We ran PBE on Al at the Pb position (AlPb) in PbSi₅ (P3m1) (substitution level 1/4) and found that its ΔE_sub is -1.24 eV.
When a neutral O vacancy (next to 2 Ge and 1 Sn) in SnGeO4 (Pmn21) (24-atom cell) is calculated with PBEsol, the average displacement of first-nearest-neighbor atoms away from the defect site is -0.123 Å and the maximum atomic displacement in the host lattice is 0.513 Å.
We ran PBEsol on Ga3Al3As4P2 (P1) and found that its calculated energy gap is 1.34 eV.
We ran LDA on a neutral Mo vacancy (VMo) (next to 6 S) in MoSTe (P3̄m1) (36-atom supercell, referenced to the pure elements) (remark: doubtful: it includes the strain energy of another functional's geometry) and found that its E_form is 6.04 eV.
We ran GLLB-SC on WMo₂S₃Se₃ (Cm) and found that its direction-averaged hole mass m_h (harmonic mean) is 0.791 m_e.
We ran SevenNet-l3i5 (machine-learned potential) on LiNbO3-type LiTaO₃ and found that its E_f is -2.71 eV atom⁻¹. In experiments on LiTaO3 (R3c), the formation enthalpy is -1416 kJ/mol, or -2.935 eV/atom (rhombohedral, powder, 298 K, oxide melt solution calorimetry with thermochemical cycle).
When BaSr₃Sn₄O₁₂ (P4̄2m) is calculated with PBE, the crystallographic density D_x is 6.354 g cm⁻³, the ⟨d_NN⟩ is 2.197 Å, the unit-cell parameter a is 5.776 Å, the c-axis lattice parameter is 8.358 Å, the mean separation ⟨d⟩ between strontium and its 8 closest neighbors is 2.758 Å and the mean separation ⟨d⟩ between barium and its 8 closest neighbors is 2.806 Å.
We ran PET-OMat-S (machine-learned potential) on the (11-20) surface of AuCu2 (P-3m1) (5.4 Å film) and found that its surface formation energy is 1.19 J/m^2.
We ran PET-OMAD-S (machine-learned potential) on a neutral S-on-Pb antisite (site 2 of 2) in Pb3Sn3S3Te2Se (Cm) (36-atom cell, from the pure elements) and found that its E_form is 1.82 eV.
When the (112̄0) facet of AlCu (R3̄m) (5.6 Å thin film) is calculated with EAM (force field), the surface formation energy is 1.43 J/m^2.
We ran LDA on an isolated sheet of MoTe₄Br (P1̄) (2 ML) and found that its electron effective mass is 0.37 m_e.
We ran rVV10 on a sheet of FeI2 (P-3m1) (2 layers) and found that its WF is 5.21 eV.